First-principles data

ZnCd4S4Se [R3m]
functional: r2SCAN
remark: without LO-TO splitting
highest optical phonon frequency at Γ: 320 cm^-1

GaB3As3Sb [P3m1]
functional: LDA
remark: without LO-TO splitting
highest optical phonon frequency at Γ: 667 cm^-1

B1 indium arsenide, under biaxial strain of +2% in the (001) plane
functional: PBEsol
remark: without LO-TO splitting
highest optical phonon frequency at Γ: 140 cm^-1
measured: unstrained InAs (F-43m): highest zone-centre phonon 216.3 cm⁻¹ (Raman line scan)

GaAgTe2O8 [C2/m], fixed AgInTe2O8 cell
functional: PBEsol
remark: without LO-TO splitting
highest optical phonon frequency at Γ: 781 cm^-1

ZnCd3Se4 [Amm2], shear strain of +3.6% between the [010] and [100] directions
functional: HSE06
remark: without LO-TO splitting
highest optical phonon frequency at Γ: 193 cm^-1

famatinite-type Cu3AsSe4
functional: PBEsol
remark: without LO-TO splitting
highest optical phonon frequency at Γ: 224 cm^-1

CaMg2As2 [P-3m1]
functional: PBEsol
remark: without LO-TO splitting
highest optical phonon frequency at Γ: 278 cm^-1

Ag2CsF3 [Immm]
functional: PET-MAD-S 1.6 (machine-learned potential)
remark: without LO-TO splitting
highest optical phonon frequency at Γ: 303 cm^-1

Cr6S [P-31m]
functional: PBEsol
remark: without LO-TO splitting
highest optical phonon frequency at Γ: 533 cm^-1

Al2Y6N [Fm-3m]
functional: PET-OMAD-S (machine-learned potential)
remark: without LO-TO splitting
highest optical phonon frequency at Γ: 403 cm^-1

PdKCs2Cl5F [Cm]
functional: r2SCAN
remark: without LO-TO splitting
highest optical phonon frequency at Γ: 467 cm^-1

Ca3PN3 [P4/mmm], fixed Ca3BN3 cell
functional: PBEsol
remark: without LO-TO splitting
highest optical phonon frequency at Γ: 1073 cm^-1